Calculated properties

cadmium monosulfide [P3m1, No. 156], (0001) plane strained biaxially by -3% | Stillinger-Weber (force field) | V/N: 23.7 A^3/atom [experiment: unstrained CdS (F-43m): volume = 24.81 Å³/atom (diffraction)]
YSc$_{2}$N$_{3}$ [Immm, No. 71], at a pressure of 6 GPa | PBE | V/N: 12.2 A^3/atom
MgCd2HgTe4 [Pm], -0.75% uniaxial strain along [010] | PBEsol | V/N: 34.0 A^3/atom
TaMoN2 [P3m1], +1% uniaxial strain along [0001] | PET-OMAD-S (machine-learned potential) | V/N: 10.3 A^3/atom
PbRu$_{3}$O$_{8}$ [Cmmm, No. 65], (001) plane strained biaxially by -1.5% | PBEsol | V/N: 11.3 A^3/atom
Ga$_{6}$InAs$_{3}$Sb$_{4}$ [R3m, No. 160] | PET-OMat-S (machine-learned potential) | V/N: 28.3 A^3/atom
ZnCuRh$_{4}$O$_{8}$ [F$\bar{4}$3m, No. 216], (111) plane strained biaxially by -2.4% | PET-OMAD-S (machine-learned potential) | V/N: 10.7 A^3/atom
B1 lutetium monosulfide | r2SCAN+rVV10 | V/N: 19.0 A^3/atom [experiment: volume = 19.21 Å³/atom (diffraction)]
MgPtAgGa [F$\bar{4}$3m, No. 216], at a pressure of 8 GPa | TPSS | V/N: 15.3 A^3/atom
Mo4FeCoB4 [P4/m], +2% biaxial strain in the (110) plane | MACE-MPA-0 (machine-learned potential) | V/N: 10.5 A^3/atom
TiCrSe$_{2}$ [P$\bar{3}$m1, No. 164] | PBE | V/N: 18.2 A^3/atom
ordered La$_{2}$S$_{1.5}$Te$_{1.5}$ [R3m, No. 160] | optB86b-vdW | V/N: 33.0 A^3/atom
Ru$_{11}$Ir [Pmm2, No. 25] | RPBE | V/N: 14.0 A^3/atom
TiGeSi [F222] | PBEsol | V/N: 14.6 A^3/atom
SrAl$_{2}$HfO$_{6}$ [R32, No. 155] | MACE-MPA-0+D3(BJ) (machine-learned potential) | V/N: 10.3 A^3/atom
Ru$_{2}$Ir$_{2}$Co [R3m, No. 160] | PET-OMat-S (machine-learned potential) | V/N: 13.6 A^3/atom
Pt$_{3}$PdGe$_{4}$ [Pm, No. 6] | PET-OMAD-S (machine-learned potential) | V/N: 16.1 A^3/atom
Al$_{5}$PAs$_{3}$Sb [Imm2, No. 44], (001) plane strained biaxially by -1.2% | PBE | V/N: 23.9 A^3/atom
Zr$_{3}$CN$_{2}$ [C2/m, No. 12], C2/m ordered phase, 50% dissimilar pairs | PBEsol | V/N: 12.1 A^3/atom
CdZn$_{3}$S$_{2}$Se$_{2}$ [P3m1, No. 156], -1.2% axial strain in the [1$\bar{1}$00] direction | PBE | V/N: 23.1 A^3/atom
Hg$_{3}$S$_{2}$Te [C2, No. 5], P1 ordered phase, 13% dissimilar pairs | MACE-MPA-0+D3(BJ) (machine-learned potential) | V/N: 26.2 A^3/atom
39R-carborundum, (0001) plane strained biaxially by +3% | PBEsol | V/N: 10.9 A^3/atom [experiment: unstrained SiC (P3m1): volume = 10.34 Å³/atom (diffraction)]
bcc elemental sodium | r²SCAN | V/N: 38.5 A^3/atom [experiment: volume = 37.98 Å³/atom (78 K, diffraction)]
NaAuBr$_{2}$ [R$\bar{3}$m, No. 166] | PBEsol | V/N: 24.4 A^3/atom
BiSbTe$_{3}$ [P2$_{1}$/m, No. 11], (001) plane strained biaxially by +0.5% | PBE+D3(BJ) | V/N: 33.0 A^3/atom
PbSi6C [P1] | vdW-DF-cx | V/N: 19.1 A^3/atom
MgAl [R$\bar{3}$m, No. 166] | EAM (force field) | V/N: 19.1 A^3/atom
lead(II) titanate [Pm$\bar{3}$m, No. 221] | LDA | V/N: 11.7 A^3/atom [experiment: PbTiO3 (P4mm): volume = 12.68 Å³/atom (298 K, diffraction)]
YVO$_{3}$ [Imma, No. 74] | SevenNet-l3i5 (machine-learned potential) | V/N: 11.9 A^3/atom [experiment: YVO3 (Pnma): volume = 11.14 Å³/atom (diffraction)]
HfSnGe4Si2O16 [Cm] | r²SCAN | V/N: 9.7 A^3/atom
Bi3AlO6 [R3] | PBE | V/N: 14.7 A^3/atom
NaSeH [Pbcm, No. 57] | RPBE | V/N: 22.1 A^3/atom